formula	symmetry	case	method	result	measured
(100) indium antimonate surface	Cmmm	-	HSE06, with the vacuum from r²SCAN+rVV10	ionisation energy by HSE06 8.71 eV; electron affinity by HSE06 6.15 eV	-
(0001) thorium nitride fluoride surface	R-3m	-	HSE06, with the vacuum from r²SCAN+rVV10	ionisation energy by HSE06 4.64 eV; electron affinity by HSE06 at the most stable face 1.36 eV	-
(120) PdTl2Cl3F surface	Amm2	-	HSE06, with the vacuum from r²SCAN+rVV10	ionisation energy by HSE06 6.35 eV; electron affinity by HSE06 4.32 eV	-
(0001) BiAg2NaCl6 surface	R-3	-	HSE06, with the vacuum from r²SCAN+rVV10	ionisation energy by HSE06 8.20 eV; electron affinity by HSE06 3.88 eV	-
(001) thorium oxide sulfide surface	P4/nmm	-	HSE06, with the vacuum from r²SCAN+rVV10	ionisation energy by HSE06 6.91 eV; electron affinity by HSE06 4.90 eV	-
orthorhombic GeS	Pnma	(100) surface	HSE06, with the vacuum from r²SCAN+rVV10	ionisation energy by HSE06 5.19 eV; electron affinity by HSE06 at the most stable face 3.42 eV	GeS (Pnma): electron affinity = 4.11 eV (photoemission ionisation energy minus band gap); GeS (orthorhombic (GeS-type, Pnma)): ionisation energy = 5.7 eV (photoemission)
(001) Cu2Tl2SiS4 surface	Ibam	-	HSE06, with the vacuum from r²SCAN+rVV10	ionisation energy by HSE06 4.23 eV; electron affinity by HSE06 at the most stable face 2.44 eV	-
Li2PdO3	C2/m	(10-1) surface	HSE06, with the vacuum from r²SCAN+rVV10	ionisation energy by HSE06 6.78 eV; electron affinity by HSE06 at the most stable face 3.55 eV	-
TlBi(AsO4)2	I-4	(001) surface	HSE06, with the vacuum from r²SCAN+rVV10	ionisation energy by HSE06 8.33 eV; electron affinity by HSE06 at the most stable face 5.65 eV	-
(110) tetragonal germanium(IV) sulfide surface	I-42d	-	HSE06, with the vacuum from r²SCAN+rVV10	ionisation energy by HSE06 7.00 eV; electron affinity by HSE06 at the most stable face 3.43 eV	-
(001) matlockite-type lead fluoride iodide surface	-	-	HSE06, with the vacuum from r²SCAN+rVV10	ionisation energy by HSE06 6.69 eV; electron affinity by HSE06 at the most stable face 4.21 eV	-
(01-12) calcium silicofluoride surface	R-3	-	HSE06, with the vacuum from r²SCAN+rVV10	ionisation energy by HSE06 11.16 eV; electron affinity by HSE06 at the most stable face 0.93 eV	-
(0001) tetradymite-type Bi2Te2Se surface	R-3m	-	HSE06, with the vacuum from r²SCAN+rVV10	ionisation energy by HSE06 5.39 eV; electron affinity by HSE06 4.62 eV	-
K2CdI2F2	I4/mmm	(001) surface	HSE06, with the vacuum from r²SCAN+rVV10	ionisation energy by HSE06 6.99 eV; electron affinity by HSE06 3.30 eV	-
Ba2ZnAsN	P21/m	(10-1) surface	HSE06, with the vacuum from r²SCAN	ionisation energy by HSE06 2.26 eV; electron affinity by HSE06 0.94 eV	-